Q: What does PBE+D3 give for O on the N site in zinc-blende BN (1-in-27 replacement) (remark: doubtful: it includes the strain energy of another functional's geometry)?
A: The substitution energy is 2.2 eV.

Q: What does PET-OMat-S (machine-learned potential) give for tetragonal CaH₂ in P4₂/mnm?
A: The mean atomic volume is 16 Å3/atom.
As measured, CaH2 (Pnma) has a volume of 12.25 Å³/atom (150 K, diffraction).

Q: What does vdW-DF-cx give for As on the S site (site 3 of 3) in trigonal TiZrS₃Se in P3m1 (1-in-12 replacement) (remark: doubtful)?
A: The net spin magnetization integrated over the cell is 0.276 μ_B and the largest atomic spin magnetic moment is 0.048 μ_B.

Task: estimate the DFT-LDA result for SiGe3 in P-4m2.
Answer: G_Hill 58.85 GPa, Young's modulus (Voigt–Reuss–Hill average) 141.6 GPa, enthalpy of mixing ΔH_mix with respect to pure Fd-3m silicon and Fd-3m germanium 11.52 meV/atom, VRH Poisson's ratio 0.203, vL (polycrystal) 5.724 km s⁻¹ and polycrystalline shear wave velocity 3.495 km s⁻¹

Q: What does DFT (PBE) give for the (010) surface of BaSeS in Cc (4.9 Å film)?
A: The electron affinity (EA) is 3.6 eV.

Q: What does HSE06@PBE give for MgCdTe2 in I-42d?
A: The calculated minimum direct band gap is 2.336 eV.

Q: What does DFT (PBEsol) give for the (100) marcasite-type RuP₂ surface (12.8-Å-thick slab)?
A: The workfunction is 5.0 eV.

Task: estimate the MEAM (force field) result for tetragonal Ni₆FeMn in P4/mmm.
Answer: mean atomic volume 11 Å3/atom

Task: estimate the vdW-DF-C09 result for a neutral Nb vacancy in TaNbO5 in Pm (28-atom cell) (remark: doubtful: the moment doesn't fit the electron count, so bands are partly filled on this k-mesh).
Answer: calculated largest energy gap near the Fermi level 1.372 eV and calculated energy gap between occupied and unoccupied states 0.000 eV

Q: What does DFT (PBEsol) give for the (110) orthorhombic SnPbAg surface in Fmmm (4.9-Å-thick slab) (remark: doubtful: the k-mesh, or the interpolation on it, may be too coarse)?
A: The electronic density of states near the Fermi level (within about 0.2 eV) is 0.561 states/eV per atom.

Q: What does r2SCAN meta-GGA give for monoclinic Si₆GeC₂Sn₃ in Cm?
A: The calculated electronic band gap is 0.0 eV.

Task: estimate the DFT (PBEsol) result for the (100) orthorhombic AlIn₂P₂Sb surface in Imm2 (10.5-Å-thick slab).
Answer: surface energy 0.6 J m-2

Q: What does PET-OMat-S (machine-learned potential) give for the (100) monoclinic Cu₃Mn₂ surface in C2/m (7.3-Å-thick slab)?
A: The surface energy is 1.8 J m-2.

Task: estimate the HSE06 hybrid DFT result for AlInGa2O6 in R3.
Answer: calculated largest energy gap near the Fermi level 4.464 eV and calculated energy gap between occupied and unoccupied states 4.464 eV

Q: What does DFT-LDA give for a nanosheet of Bi₂Br₃I₃ (remark: doubtful)?
A: The electron affinity (EA) is 4.4 eV.

Q: What does DFT (PBEsol) give for the (100) monoclinic WNbSi₄ surface in C2/m (8.0-Å-thick slab)?
A: The avg. NN distance rNN is 2.552 angstrom, the extent of the slab's atomic coordinates along the surface normal is 6.397 angstrom and the shortest interatomic distance d_min is 2.528 angstrom.

Q: What does MS2 give for the (100) orthorhombic CuAu surface in Pmmn (8.4-Å-thick slab)?
A: The workfunction is 4.8 eV.

Task: estimate the DFT-LDA result for trigonal GaInNSb in P3m1 (remark: doubtful: it includes the strain energy of another functional's geometry).
Answer: ΔHf 0.0 eV per atom

Q: What does AM05 give for P on the Ge site in tetragonal PbSnGe₂ in P-4m2 (doped with 6.25% phosphorus)?
A: The electronic density of states near the Fermi level (within about 0.4 eV) is 0.139 states/eV per atom.

Q: What does DFT (PBEsol) give for Si on the N site in hexagonal YN in P6₃/mmc (1-in-24 replacement)?
A: The net spin magnetization integrated over the cell is 1 μ_B and the largest atomic spin magnetic moment is 0.274 μ_B.

Q: What does DFT (PBEsol) give for Ge on the Zr site in rutile-type ZrO₂ in P4₂/mnm (1-in-8 replacement)?
A: The unit-cell parameter a is 4.803 angstrom, the c lattice constant is 3.200 angstrom, the average distance from the impurity site to the 6 nearest atoms is 1.950 angstrom and the volume change per atom is -3.197 %.

Task: estimate the DFT (PBEsol) result for rhombohedral WZrCu₂O₆ in R-3 (remark: doubtful).
Answer: harmonic average of the effective mass of holes over crystal directions 2.932 mₑ

Task: estimate the r2SCAN meta-GGA result for a neutral vacancy on the Mo sublattice in hexagonal MoWS₄ in P-6m2 (24-atom cell, μi = μi(pure element)) (remark: doubtful: it includes the strain energy of another functional's geometry).
Answer: formation enthalpy 7.0 eV

Task: estimate the DFT (PBE) result for the (11-20) rhombohedral AlInSb₂ surface in R3m (4.5-Å-thick slab).
Answer: avg. NN distance rNN 2.702 angstrom, extent of the slab's atomic coordinates along the surface normal 3.085 angstrom and shortest interatomic distance d_min 2.650 angstrom

Task: estimate the DFT (PBEsol) result for a neutral vacancy on the O sublattice (site 1 of 2) in rhombohedral AlGa₃O₆ in R3 (calculated in a cell of 40 atoms).
Answer: average outward displacement of the defect's nearest neighbors -0.067 angstrom and maximum atomic displacement in the host lattice 0.465 angstrom

Task: estimate the vdW-DF2 result for the (110) pyrite IrO₂ surface (8.6-Å-thick slab).
Answer: electronic density of states near the Fermi level (within about 0.2 eV) 0.674 states/eV per atom

Task: estimate the AM05 result for a neutral Ga vacancy in Hf6FeGa2 in P-62m (27-atom cell).
Answer: electronic density of states near the Fermi level (within about 0.4 eV) 1.048 states/eV per atom

Task: estimate the r2SCAN meta-GGA result for a (010) film of NiSi2P3 (about 11 Å thick (on the ordered crystal's own axes)).
Answer: workfunction 5.7 eV

Task: estimate the PET-OMat-S (machine-learned potential) result for zinc-blende AlP.
Answer: mean atomic volume 21 Å3/atom

Task: estimate the PBE+D4 result for a nanosheet of monoclinic BiSbSe₂I₂ in P2₁/m (N = 2 layers).
Answer: VBM depth below vacuum 5.7 eV

Task: estimate the DFT (PBE) result for the (100) orthorhombic PtZrGe₂ surface in Pmn2₁ (6.1-Å-thick slab).
Answer: electronic density of states near the Fermi level (within about 0.2 eV) 0.483 states/eV per atom

Task: estimate the PBE+D4 result for K3GaCl6 in Fm-3m (remark: doubtful: it includes the strain energy of another functional's geometry).
Answer: ΔHf -1.7 eV per atom